Calculated properties

As measured, W2ZrO8 (P213) has a C44 of 26.2 GPa (alpha, cubic, single crystal, 300 K, pulse-echo ultrasound). With RPBE, we obtain for W₂ZrO₈ in P2₁3 an elastic constant C33 of 121 GPa, an elastic constant C44 of 28.0 GPa and an elastic constant C66 of 28.0 GPa.
With revPBE, we obtain for Be4Si2O7(OH)2 in Cmc21 an elastic constant C33 of 217 GPa, an elastic constant C44 of 83.9 GPa and an elastic constant C66 of 59.9 GPa.